Calculated properties

Formula  Space group  System  Method  Result  measured
monoclinic Hf2Sn2S3Se5  Pm, monoclinic  point defect Te_Se (site 2 of 5), 1 of 10 replaced  r2SCAN+D3(BJ)  lattice constant a 6.592 Å; lattice constant b 3.723 Å; lattice constant c 12.39 Å; mean distance from the doped site to its 3 nearest neighbours 2.885 Å; change in volume per atom 2.041 %  -
monoclinic Bi3SbSe3Te3  Cm, monoclinic  -  r2SCAN+D3(BJ)  lattice constant a 20.33 Å; lattice constant b 4.244 Å; lattice constant c 7.356 Å; density 7.209 g/cm³; mean distance to the nearest neighbour 2.912 Å; β of the conventional cell 96.68 °  -
orthorhombic HfVO4  Cmmm, orthorhombic  -  GGA-PBEsol  lattice constant a 6.527 Å; lattice constant b 6.589 Å; lattice constant c 3.081 Å; density 7.356 g/cm³; mean distance to the nearest neighbour 1.951 Å; shortest distance between two atoms 1.911 Å  -
rhombohedral HfZrC2  R-3m, rhombohedral  -  GGA-PBE  lattice constant a 3.309 Å; lattice constant c 16.21 Å; density 9.517 g/cm³; mean distance to the nearest neighbour 2.335 Å; shortest distance between two atoms 2.330 Å  -
tetragonal TaNbCo6  P4/mmm, tetragonal  -  GGA-PBEsol  lattice constant a 5.070 Å; lattice constant c 3.585 Å; density 11.30 g/cm³; mean distance to the nearest neighbour 2.533 Å; mean distance from Nb to its 12 nearest neighbours 2.534 Å  -
monoclinic Ni2GeSi  P2_1/m, monoclinic  -  GGA-PBE  lattice constant a 5.292 Å; lattice constant b 3.405 Å; lattice constant c 5.769 Å; density 6.967 g/cm³; mean distance to the nearest neighbour 2.317 Å; β of the conventional cell 90.03 °  -
monoclinic Pb2Sn4S3Se3  Pm, monoclinic  point defect Cl_Se (site 1 of 3), 1 of 6 replaced  GGA-PBEsol  lattice constant a 7.242 Å; lattice constant b 4.203 Å; lattice constant c 10.18 Å; mean distance from the doped site to its 6 nearest neighbours 3.051 Å; change in volume per atom 0.916 %  -
monoclinic Na5ReO6  C2/m, monoclinic  -  GGA-PBE  lattice constant a 5.746 Å; lattice constant b 9.841 Å; lattice constant c 5.669 Å; β of the conventional cell 110.9 °  a = 5.688, c = 5.607 Å (on the paper's own axes)
rhombohedral Al2PAs  R3m, rhombohedral  point defect Cd_Al (next to 3 As and 1 P), 1 of 14 replaced  GGA-PBEsol  lattice constant a 3.941 Å; lattice constant c 19.58 Å; mean distance from the doped site to its 4 nearest neighbours 2.556 Å; change in volume per atom 1.102 %  -
TiMoSe4  P-6m2  -  PBE+D3(BJ)  lattice constant a 3.356 Å; lattice constant c 12.49 Å; density 6.268 g/cm³; mean distance to the nearest neighbour 2.540 Å; mean distance from Mo to its 6 nearest neighbours 2.542 Å  -
SbNbSe4  P2/m  -  PBE+D3(BJ)  lattice constant a 5.808 Å; lattice constant b 3.665 Å; lattice constant c 6.774 Å; density 6.113 g/cm³; mean distance to the nearest neighbour 2.622 Å; β of the conventional cell 92.03 °  -
orthorhombic Sc2In2AlN5  Imm2, orthorhombic  -  GGA-PBEsol  lattice constant a 3.150 Å; lattice constant b 4.535 Å; lattice constant c 15.75 Å; density 6.148 g/cm³; mean distance to the nearest neighbour 2.183 Å; shortest distance between two atoms 2.073 Å  -
rhombohedral CoNiSi4  R-3m, rhombohedral  point defect Au_Ni, 1 of 4 replaced  GGA-PBEsol  lattice constant a 3.817 Å; lattice constant c 18.79 Å; mean distance from the doped site to its 8 nearest neighbours 2.494 Å; change in volume per atom 4.097 %  -
In2GaAlP4  Cm  -  GGA-PBEsol  lattice constant a 14.87 Å; lattice constant b 3.993 Å; lattice constant c 6.908 Å; density 4.116 g/cm³; mean distance to the nearest neighbour 2.407 Å; β of the conventional cell 117.7 °  -
tetragonal Ti2HfCN2  I4/mmm, tetragonal  -  GGA-PBEsol  lattice constant a 3.101 Å; lattice constant c 12.92 Å; density 8.402 g/cm³; mean distance to the nearest neighbour 2.106 Å; shortest distance between two atoms 2.064 Å  -
MgZn2O3  Cm  -  GGA-PBE  lattice constant a 10.85 Å; lattice constant b 3.276 Å; lattice constant c 9.193 Å  -
trigonal AlGaNAs  P3m1, trigonal  point defect Ge_Al (4-fold site), Ge doping level: 25%  GGA-PBEsol  lattice constant a 3.545 Å; lattice constant c 12.09 Å; mean distance from the doped site to its nearest neighbour 1.942 Å; change in volume per atom 1.057 %  -
CaCl2-type VO2  Pnnm  -  GGA-PBE  lattice constant a 4.587 Å; lattice constant b 4.590 Å; lattice constant c 2.843 Å  -
rutile RuO2  -  point defect Al_Ru, 1 of 8 replaced  GGA-PBEsol  lattice constant a 4.465 Å; lattice constant c 3.050 Å; mean distance from the doped site to its 6 nearest neighbours 1.902 Å; change in volume per atom -1.498 %  -
monoclinic GeSi11  C2, monoclinic  -  GGA-PBE  lattice constant a 12.29 Å; lattice constant b 5.492 Å; lattice constant c 7.782 Å  -
tetragonal PbZrS2F2  P4mm, tetragonal  -  PBE+D3(BJ)  lattice constant a 3.693 Å; lattice constant c 7.428 Å; density 6.567 g/cm³; mean distance to the nearest neighbour 2.467 Å; mean spacing of the layers 7.428 Å  -
tetragonal ScInN2  I4_1/amd, tetragonal  -  GGA-PBEsol  lattice constant a 4.574 Å; lattice constant c 9.064 Å; density 6.576 g/cm³; mean distance to the nearest neighbour 2.227 Å; shortest distance between two atoms 2.207 Å  -
hexagonal SnGe2  P-6m2, hexagonal  -  GGA-PBE  lattice constant a 4.272 Å; lattice constant c 21.16 Å  -
tetragonal SrCu2O2  I4_1/amd, tetragonal  -  GGA-PBEsol  lattice constant a 5.419 Å; lattice constant c 9.779 Å  a = 5.48, c = 9.82 Å
Cd2SeTe  Pmn21  -  r2SCAN meta-GGA  lattice constant a 4.487 Å; lattice constant b 7.773 Å; lattice constant c 7.331 Å  -
Janus SnSSe  P3m1, trigonal  -  PBE+D3(BJ)  lattice constant a 3.754 Å; lattice constant c 5.907 Å; density 5.292 g/cm³; mean distance to the nearest neighbour 2.643 Å; mean spacing of the layers 5.907 Å  -
LiZn  -  slab model of the (111) surface, thickness t ≈ 14 Å  GGA-PBEsol  lattice constant a 4.294 Å; mean distance to the nearest neighbour 2.570 Å; height between the outermost atoms 12.66 Å  -
monoclinic Sn9Si7  Cm, monoclinic  -  r2SCAN meta-GGA  lattice constant a 8.604 Å; lattice constant b 8.583 Å; lattice constant c 12.15 Å; β of the conventional cell 90.19 °  -
trigonal W4S5Te3  P3m1, trigonal  -  rev-vdW-DF2  lattice constant a 3.297 Å; lattice constant c 26.13 Å  -
rhombohedral TaNb3C3  R3m, rhombohedral  vanadium substitutional on Ta, 1 of 4 replaced  GGA-PBE  lattice constant a 3.128 Å; lattice constant c 30.67 Å; mean distance from the doped site to its 3 nearest neighbours 2.028 Å; change in volume per atom -1.022 %  -
orthorhombic Nb2O5  Pbam, orthorhombic  -  r2SCAN meta-GGA  lattice constant a 5.483 Å; lattice constant b 12.38 Å; lattice constant c 3.546 Å  -
HgMgSe2  P3m1  -  r2SCAN meta-GGA  lattice constant a 4.300 Å; lattice constant c 6.973 Å  -